orthorhombic PdSe₂, neutral selenium on the palladium site (Se_{Pd}), supercell size: 24 atoms, chemical potential limit: Se-rich by r²SCAN+rVV10 (remark: doubtful: it includes the strain energy of another functional's geometry) → defect formation enthalpy ΔH_f 1.07 eV
tetragonal InGa₂Sb₃ (100) (I4̄m2, #119), 6.6 Å thick layer by LDA → calculated band gap E_g 0.00 eV
monoclinic Ga₅AlN₃As₃ (Pm, #6) by PET-MAD-S 1.6 (machine-learned potential) → ΔE_f -0.30 eV atom⁻¹
rhombohedral AgP₂BiSe₆ (R3̄, #148), freestanding sheet, 2-layer stack by HSE06@PBE → calculated direct band gap 2.427 eV; vs experiment: bulk AgP2BiSe6 (R-3): smallest direct gap = 1.67 eV (20 K, micro-thermoreflectance)
3C-BaRuO₃ by PBE (remark: doubtful) → largest on-site spin moment 0.976 μ_B
tetragonal Ga₄Sb₃Bi (P4̄m2, #115) by PBE → calculated E_LUMO − E_HOMO 0.000 eV
Ni, neutral hydrogen interstitial (Hᵢ), 27-site supercell, all Δμ = 0 relative to the elemental phases by SevenNet-0 (machine-learned potential) → defect formation enthalpy ΔH_f -0.07 eV
Sn2Si4C5Ge (Pm), neutral C-on-Sn antisite (4-fold site), 24-atom cell, from the pure elements by LDA (remark: doubtful: it includes the strain energy of another functional's geometry) → defect formation enthalpy ΔH_f 2.32 eV
ZrNiAl-type YPdAl (101̄0), 12.4 Å thick layer by PBE → density of states within about 0.2 eV of the Fermi energy 0.780 states/eV per atom
orthorhombic NbW (010) (Cmmm, #65), 6.8 Å thick layer by PET-MAD-S 1.6 (machine-learned potential) → surface energy per unit area 2.85 J m-2
GaAs, neutral arsenic-site vacancy (V_{As}), 32-atom simulation cell by PBEsol → calculated largest spacing between adjacent energy levels near the Fermi level 0.426 eV, calculated E_LUMO − E_HOMO 0.000 eV; vs experiment: undoped GaAs (F-43m): band gap = 1.42 eV (300 K, bulk)
orthorhombic GeS (Pnma, #62), freestanding sheet, 1-layer by rev-vdW-DF2 → valence band maximum below the vacuum level 5.22 eV; vs experiment: GeS (orthorhombic (GeS-type, Pnma)): ionisation energy = 5.7 eV (photoemission)
Ni3Pt5GeSi7 (Pm) by PBE → ΔE_f -0.58 eV atom⁻¹
trigonal ZrPCl (P3m1, #156), freestanding sheet, 2-layer stack by PBE+D3(BJ) → mean NN distance 2.579 angstrom, vertical height h between the lowest and highest atoms 9.040 angstrom, mean layer spacing 5.971 angstrom
MnFeNi (I4mm), (110) surface, 6.9 Å film by r²SCAN+rVV10 → density of states within about 0.2 eV of the Fermi energy 0.744 states/eV per atom, spin polarization ratio near the Fermi energy -44.13 %, largest on-site spin moment 3.928 μ_B
monoclinic Hg₂P₃Cl (001) (C2/c, #15), 3.7 Å thick layer by PBEsol → valence band maximum below the vacuum level 5.35 eV
rhombohedral LiMgOs₂O₆ (R32, #155) by MACE-MPA-0 (machine-learned potential) → K_0 170 GPa
tetragonal HfSiO₄ (110) (I4₁/amd, #141), 11.6 Å thick layer by r²SCAN+D3(BJ)-ATM → valence band maximum below the vacuum level 8.23 eV
tetragonal MgZnO₂ (P4/mmm, #123) by GW (G0W0@PBE) → calculated band gap E_g 3.22 eV; vs experiment: MgZnO2 (alloy, P63mc): band gap = 4.5 eV (film)
cubic BaZrO₃ (Pm3̄m, #221), neutral barium-site vacancy (V_{Ba}), 40-site supercell, all Δμ = 0 relative to the elemental phases by SevenNet-0 (machine-learned potential) → defect formation enthalpy ΔH_f 7.65 eV
tetragonal InAlSb₂ (P4̄m2, #115), gallium atom occupying an aluminum lattice site (Ga_{Al}), -2.25% (001) epitaxial strain, dopant fraction 1/8 by MACE-MPA-0+D3(BJ) (machine-learned potential) → substitution energy E_sub -0.05 eV
rhombohedral CuZnAsBr (R3m, #160) by PBE+D3(BJ) → a 3.856 angstrom, unit cell dimension c 20.98 angstrom, calculated density 5.233 g/cc, mean NN distance 2.418 angstrom, mean layer spacing 6.993 angstrom
orthorhombic TaMo (010) (Cmmm, #65), 11.5 Å thick layer by PBEsol → mean NN distance 2.720 angstrom, slab thickness between the outermost nuclei 9.242 angstrom, minimum interatomic distance 2.698 angstrom
monoclinic Ga₃NPAs (Cm, #8), sulfur atom occupying an arsenic lattice site (S_{As}), doped with 16.7% sulfur by PBEsol → a 12.18 angstrom, lattice constant b 3.686 angstrom, unit cell dimension c 5.142 angstrom, average bond length at the dopant site (4 nearest neighbors) 2.435 angstrom, relative change in volume per atom -0.244 %
orthorhombic Mg₃TeSe₂ (Cmc2₁, #36) by PBEsol → hole effective mass (harmonic mean over directions) 0.529 mₑ, modulus of rigidity (Hill average) 13.24 GPa, aggregate Young's modulus Y (VRH) 36.09 GPa, largest normal-mode wavenumber at the simulation cell's Brillouin-zone center 287.5 cm^-1, energy of mixing ΔE_mix (reference states: MgTe and MgSe, both in space group P63mc) 5.785 meV atom⁻¹, Poisson's ratio from the Hill-averaged bulk and shear moduli 0.363
B20 PtAl (P213), (001) surface, 7.4 Å film by PET-OMAD-S (machine-learned potential) → surface energy per unit area 1.55 J m-2
trigonal InAlNSb (P3m1, #156) by optB88-vdW (remark: doubtful) → ⟨v_F⟩ 3.799 10⁵ m/s
trigonal SiGe₃O₈ (P3m1, #156) by MACE-MPA-0+D3(BJ) (machine-learned potential) → cell volume per atom 20.1 Å³/atom
tetragonal YNi₂Si₂ (100) (I4/mmm, #139), 3.9 Å thick layer by PBE → workfunction 4.25 eV
1T-PdTe₂ (101̄0), 10.6 Å thick layer by PBE (remark: doubtful) → density of states within about 0.2 eV of the Fermi energy 0.320 states/eV per atom
cubic Pa (Fm3̄m, #225), tantalum on a lattice site (Ta_{Pa}), substituted fraction x = 1/27 by r²SCAN → density of states within about 0.4 eV of the Fermi energy 1.732 states/eV per atom
Si5C2Ge3 (Cm), Ga substituting for Si (site 3 of 5), 1 in 15 by r²SCAN (remark: doubtful: it includes the strain energy of another functional's geometry) → substitution energy E_sub 0.04 eV